LiMg2AlTeSe2S [R-3m] by DFT-r2SCAN → bulk elastic modulus 35 GPa
Co5Ni3B4 [Amm2] by DFT-r2SCAN → mass density 8.30 g/cm³, energy relative to competing phases 22 meV atom⁻¹, energy of cohesion 5.40 eV/atom, density of states at the Fermi level 0.47 per eV per atom
La<sub>6</sub>Rh<sub>5</sub> [Pnnm, #58], (100) facet by DFT-r2SCAN → vacuum work function 2.19 eV
Be<sub>8</sub>Hf<sub>9</sub>Te<sub>8</sub> [P-3m1, #164] by r²SCAN+rVV10 → bulk elastic modulus 67 GPa
Ba<sub>32</sub>Ga<sub>12</sub>O [P-1, #2] by r²SCAN+rVV10 → bulk elastic modulus 14 GPa
C<sub>6</sub>Nb<sub>8</sub>Sn<sub>3</sub> [P-6m2, #187] by r²SCAN+rVV10 → formation energy from the elements -0.55 eV/atom
CdS [P6<sub>3</sub>/mmc, #194] by r²SCAN+rVV10 → atomic volume 20.1 Å3/atom; vs measured: CdS (F-43m): volume = 24.81 Å³/atom (diffraction)
CN<sub>3</sub>SrTh<sub>3</sub> [Pm-3m, #221] by DFT-HSE06 → atomic volume 17.9 Å3/atom
Cd<sub>5</sub>Pd<sub>2</sub> [Ibam, #72], slab: large by DFT-r2SCAN (remark: +0.02 eV and −0.03 eV on other faces) → r²SCAN ΔE<sub>ads</sub>(H) -0.26 eV
MoO<sub>3</sub> [R3c, #161] by DFT-r2SCAN → formation energy from the elements -2.06 eV/atom; vs measured: MoO3 (molybdite, Pnma): formation enthalpy = -745.2 kJ/mol (298 K)
C<sub>2</sub>NbTi<sub>2</sub> [C2/c, #15], (11-1) facet by DFT-r2SCAN → surface energy γ 2.48 J/m^2
AgAlMg<sub>2</sub>S<sub>4</sub> [I-42m, #121] by r²SCAN+rVV10 → mass density 2.98 g/cm³, energy relative to competing phases 22 meV atom⁻¹, energy of cohesion 4.13 eV/atom
Cs<sub>2</sub>Ge<sub>2</sub>O<sub>7</sub>Si [Pmn2<sub>1</sub>, #31] by r²SCAN+rVV10 → shear modulus 30 GPa, E 78 GPa
SiTe [Cmc2<sub>1</sub>, #36] by vdW-DF-cx → atomic volume 27.3 Å3/atom
O<sub>9</sub>Ta<sub>2</sub>Zn<sub>4</sub> [P-3c1, #165] by DD-r²SCANH with spin-orbit coupling → computed energy band gap 5.63 eV
orthorhombic WO2 [Pnma] by DFT-r2SCAN → atomic volume 10.9 Å3/atom; vs measured: WO2 (P21/c): volume = 11.09 Å³/atom (diffraction)